Hf2N4Si in I-42d by PET-MAD-S 1.6 (machine-learned potential) => volume per atom 12.2 Å3/atom
Ca2LaTaO6 in I4/m by DFT-PBE => volume per atom 14.8 Å3/atom
chalcopyrite CuInSe2 in I-42d, +0.5% biaxial strain in the (001) plane by PET-OMat-S+D3(BJ) (machine-learned potential) => volume per atom 24.4 Å3/atom [expt.: unstrained CuInSe2 (I-42d): volume = 24.29 Å³/atom (diffraction)]
CdGeO3 in R-3c, -1% biaxial strain in the (0001) plane by MACE-MPA-0 (machine-learned potential) => volume per atom 10.6 Å3/atom [expt.: unstrained CdGeO3 (C2/c): volume = 12.98 Å³/atom (diffraction)]
HfZrC2 in R-3m, -1.2% biaxial strain in the (0001) plane by DFT-PBEsol => volume per atom 12.3 Å3/atom
AlBLi2O6Zr in R3m by MACE-MPA-0 (machine-learned potential) => volume per atom 12.7 Å3/atom
hcp elemental sodium by PW91 => volume per atom 36.6 Å3/atom [expt.: volume = 37.81 Å³/atom (5 K, diffraction)]
GeSiTi in F222, +3% uniaxial strain along [001] by DFT-PBE => volume per atom 15.5 Å3/atom